BaSnO3 (R-3), at 15 GPa by BLYP+D3 → V/N 14.9 Å3/atom [experimental value: BaSnO3 (Pm-3m) at ambient pressure: volume = 13.87 Å³/atom (diffraction)]
Cd2Be4Se3Te3 (P3m1), +0.8% biaxial strain in the (0001) plane by GAM → V/N 25.5 Å3/atom
RhNiF6 (P-31c) by r²SCAN → V/N 11.4 Å3/atom
In2Ga2P3As (Pm), +1.5% biaxial strain in the (001) plane by r²SCAN → V/N 24.1 Å3/atom
CuCo3CaB (P6/mmm), (0001) plane strained biaxially by +0.75% by PBEsol → V/N 12.3 Å3/atom
Zr8Cu2AsP (P4/m), at 10 GPa by SevenNet-l3i5 (machine-learned potential) → V/N 18.0 Å3/atom
C24H22N2O4 (P-1) by PET-OMat-S+D3(BJ) (machine-learned potential) → V/N 8.9 Å3/atom [experimental value: volume = 9.49 Å³/atom (293 K, diffraction)]
In9SnBi2 (P4/mmm), -1% biaxial strain in the (001) plane by PBEsol → V/N 26.6 Å3/atom
PbSrTe2 (P4/mmm) by B3PW91 → V/N 36.4 Å3/atom
bismite (Bi2O3), (001) plane strained biaxially by +4.5% by SevenNet-l3i5 (machine-learned potential) → V/N 18.3 Å3/atom [experimental value: unstrained Bi2O3 (P21/c): volume = 16.51 Å³/atom (diffraction)]
ScYSe2O6F2 (Pm), (010) plane strained biaxially by +1.6% by MACE-MPA-0 (machine-learned potential) → V/N 16.7 Å3/atom
Sn3CdSe4 (R-3m), ordered, space group R3m, 12% unlike pairs by PBEsol → V/N 25.3 Å3/atom